According to HSE06, a neutral O vacancy defect in antifluorite Rb2O (Fm-3m) (24-atom cell) has a computed widest gap in the density of states around EF of 1.592 eV and a computed energy gap between occupied and unoccupied states of 0.922 eV. According to r2SCAN, a neutral Al vacancy defect in ScAgCuAl (F-43m) (32-atom cell, from the pure elements) has an E_form of 2.57 eV. At the HSE06 level, HgZn2SSe2 (Imm2) shows a computed widest gap in the density of states around EF of 1.382 eV and a computed energy gap between occupied and unoccupied states of 1.382 eV. At the PBEsol level, Cl at the Se position in TiSn3S6Se2 (R-3m) (1 in 4) shows a reflectance (589 nm) of 29.11 %, an index of refraction at 589 nm of 3.014, a k at 589 nm of 0.946, an index of refraction at 193 nm of 1.816 and a k at 193 nm of 2.294. At the HSE03 level, the (100) BaMgPtGe2 surface (I-4m2) (8.8 Å film) shows a work function φ of 3.26 eV. At the BEEF-vdW level, a neutral Nb vacancy defect in NbNiSi (Imma) (36-atom cell, from the pure elements) (remark: doubtful: it includes the strain energy of another functional's geometry) shows an E_form of 2.93 eV. According to r2SCAN, In at the Mg position in Mg3RhPd2Ga3 (P-62m) (1 in 9) has an a-axis length of 7.335 Å, a cell parameter along the c axis of 3.117 Å, a mean dopant–neighbour distance over the 13 closest atoms of 2.933 Å and a change in cell volume per atom of 0.643 %. According to GAM, KLiRhF6 (P312) has a net spin moment of 0.11 μB/atom. At the r2SCAN+rVV10 level, a neutral S vacancy defect (site 1 of 2) in ordered GeS0.25Se0.75 (Pm) (32-atom cell) shows a mean outward displacement of first-shell atoms from the defect site of -0.337 Å and a largest host-atom relaxation distance of 0.409 Å. At the r2SCAN level, Hf3CoSi3 (C2/m) shows a ΔEf of -0.84 eV/atom. According to mBEEF, a 2D form of Pt3TeSe5 (R3) (2 layers) (remark: doubtful) has an ionisation energy of 5.52 eV. At the PBEsol level, a neutral N vacancy defect in Ti5Al2CN2 (R-3m) (40-atom cell) shows a DOS near EF (about ±0.4 eV) of 0.465 states/eV per atom. At the r2SCAN+rVV10 level, the (101) Ti4RhCo surface (P4/mmm) (11.4 Å film) shows a computed band gap Eg of 0.00 eV. According to r2SCAN, Ga3PAs2 (P3m1) has a computed widest gap in the density of states around EF of 1.258 eV and a computed energy gap between occupied and unoccupied states of 1.258 eV. At the r2SCAN+D3(BJ) level, Ga at the Cd position (site 2 of 2) in AcCd2BiO6 (R3) (1 in 6) (remark: doubtful: the moment doesn't fit the electron count, so bands are partly filled on this k-mesh) shows a net spin magnetisation per cell of 0.875 μB and a maximum site-projected spin moment of 0.180 μB. At the BLYP level, Ca3V2O8 (C2/m) shows a computed widest gap in the density of states around EF of 3.472 eV and a computed energy gap between occupied and unoccupied states of 3.472 eV. As measured, Ca3V2O8 (R3c) has an optical gap of 3.55 eV (powder, UV-vis diffuse reflectance onset). At the GAM level, a neutral Fr interstitial in FrAgS (Cmcm) (24-atom cell, from the pure elements) (remark: doubtful: it includes the strain energy of another functional's geometry) shows an E_form of 3.54 eV. At the r2SCAN level, Y6Cu6Te2Se (P-62m) shows a ΔEf of -0.84 eV/atom. According to PBEsol, N at the O position (3-fold site) in PrC3O6H3 (R3m) (1 in 12) has an a-axis length of 10.51 Å, a cell parameter along the c axis of 3.974 Å, a mean separation between the doped site and its nearest neighbour (NN) of 1.291 Å and a change in cell volume per atom of -2.336 %. At the r2SCAN level, a neutral Mo vacancy defect (site 1 of 3) in TiMo6CrN8 (P-1) (32-atom cell) shows a mean outward displacement of first-shell atoms from the defect site of 0.054 Å and a largest host-atom relaxation distance of 0.281 Å. According to GAM, Ba4CuPt7 (C2221) (middle pair) has a DOS near EF (about ±0.4 eV) of 0.426 states/eV per atom. According to r2SCAN, a neutral Ti vacancy defect in TiWMo2Si8 (P4/mmm) (48-atom cell) has a DOS near EF (about ±0.4 eV) of 0.213 states/eV per atom. According to HSE06, a neutral La vacancy defect in BaLa2Pt (R-3m) (28-atom cell, from the pure elements) (remark: doubtful: it includes the strain energy of another functional's geometry) has an E_form of 1.83 eV. According to PBEsol, the (11-20) surface of Ba4N2HBr (R-3m) (8.0 Å film) has an ionisation energy of 2.32 eV. At the HSE12s level, Mo at the Ta position in HfTaAg (P4/nmm) (1 in 8) shows a DOS near EF (about ±0.4 eV) of 0.681 states/eV per atom. At the r2SCAN+SOC level, In at the Ga position in V2RhGa (I4/mmm) (1 in 8) shows a substitutional energy of 1.28 eV. At the r2SCAN level, a neutral In interstitial in In2Ga2BAs5 (Cm) (50-atom cell) (remark: doubtful: the moment doesn't fit the electron count, so bands are partly filled on this k-mesh) shows a net spin magnetisation per cell of 0.834 μB and a maximum site-projected spin moment of 0.054 μB. According to HSE06, ordered Mg0.5Zn0.5S (Pmn21) has a ΔEf of -1.27 eV/atom. According to PBEsol, the (110) surface of GdRhSi (Pnma) (3.7 Å film) has an average nearest-neighbor distance ⟨dNN⟩ of 2.460 Å, a z_max − z_min of the slab's atomic positions of 2.712 Å and a separation of the closest pair of atoms of 2.275 Å. According to PBEsol, Zr at the Ti position (site 2 of 4) in Ti7CuAl6 (P2/m) (1 in 14) has a substitutional energy of 0.09 eV. According to r2SCANh, B at the Si position in TiSiC2 (P3m1) (1 in 9) (remark: doubtful) has a net spin magnetisation per cell of 0.000 μB and a maximum site-projected spin moment of 0.000 μB. According to HSE06, the (010) TlMnCl3 surface (Pnma) (5.6 Å film) has an ionisation energy of 7.50 eV.